DFT results

In4LaBa3 (space group #123); r2SCAN; volume 36.7 Å^3/atom
AgAuS4 (space group #13); PET-OMat-S (machine-learned potential); volume 21.7 Å^3/atom
K4CuAgSb2 (space group C2/m); PBEsol; volume 32.3 Å^3/atom
Zn2RhTi3 (space group #99); PBEsol; volume 14.9 Å^3/atom
orthorhombic perovskite samarium scandium oxide; PBEsol; volume 12.4 Å^3/atom; vs experiment: volume 12.70 Å³/atom (diffraction)
ZnTiSc2N (space group #123); BEEF-vdW; volume 16.0 Å^3/atom
Rh3Mg2Ge2 (space group #166); PET-MAD-S 1.6 (machine-learned potential); volume 15.6 Å^3/atom
Ge2Si5C (space group #82); r2SCAN; volume 17.6 Å^3/atom
ZrAg3KSe3S (space group #160); MS-PBEl; volume 29.8 Å^3/atom
CoRb2O3 (space group #64); CHGNet 0.3.0 (machine-learned potential) (remark: not the ground state); volume 20.1 Å^3/atom
Sn2RhZnSr (space group #129); MACE-MPA-0 (machine-learned potential); volume 23.8 Å^3/atom
FeCo4Ni3 (space group Pm); PBEsol; volume 10.5 Å^3/atom
Al5Zn3 (space group #166); LDA; volume 15.0 Å^3/atom
HfIn2Cl2Br4 (space group #12); PBEsol; volume 29.6 Å^3/atom
AuYSrSe2S (space group #6); HSE06; volume 25.4 Å^3/atom
SnRb2Br5Cl (space group #107); PET-OMat-S+D3(BJ) (machine-learned potential); volume 33.4 Å^3/atom